LDA (VWN) gives cubic MnGa4 in Im-3m a largest spin moment on one atom of 0.863 μB. When MnGa4 (Im-3m) is measured, the ordered moment is 0.8 μB (cubic PtHg4 type, for Mn, 1.5 K, neutron powder diffraction).

DFT-PBEsol predicts that monoclinic Ga3AlP3As in Cm has a volume of 21 Å³ per atom.

r2SCAN+D3(BJ) predicts that trigonal ordered PtSe1.5Te0.5 in P-3m1 has a volume of 22 Å³ per atom.

DFT-PBE gives hexagonal Li6PBi in P-6m2 a lowest optical phonon at the zone centre (negative if imaginary) of 78.47 cm⁻¹.

PBE+U predicts that tetragonal Rb2CoNiF6 in P4/mmm has an energy of formation of -2.6 eV per atom.

PET-OMAD-S (machine-learned potential) gives tetragonal ordered Sn0.5Ge0.5S2 in I-4 an elastic constant C44 of 17.90 GPa.

revTPSS gives tetragonal Fe2CoPt in P4mm (remark: doubtful: it includes the strain energy of another functional's geometry) an energy of formation of -0.1 eV per atom.

DFT-PBE predicts that orthorhombic Ba2ZnBiSb in Ima2 (+2.4% biaxial strain in the (100) plane, other dimensions held) has a mean distance to the nearest neighbour of 3.100 Å, a shortest distance from Bi to its first shell of neighbours of 2.914 Å and a longest distance from Bi to its first shell of neighbours of 2.914 Å.

DFT-PBEsol predicts that trigonal Hg3S2Se in P3m1 has a density of 7.733 g/cm³, a mean distance to the nearest neighbour of 2.566 Å, a lattice constant a of 4.221 Å, a lattice constant c of 20.74 Å and a mean distance from the Hg site to its 4 nearest neighbours of 2.588 Å.

DFT-HSE06 gives tetragonal AgCu2Br3 in I-4m2 a calculated band gap of 2.0 eV.

DFT (LDA) predicts that hexagonal Cd3Y2In3 in P-6m2 has a density of states within about 0.2 eV of the Fermi level of 0.553 states/eV per atom.

DFT-r2SCAN gives tetragonal BaSe3 in P-421m (+1.5% biaxial strain in the (001) plane) a strain normal to the (001) plane of -0.940 %.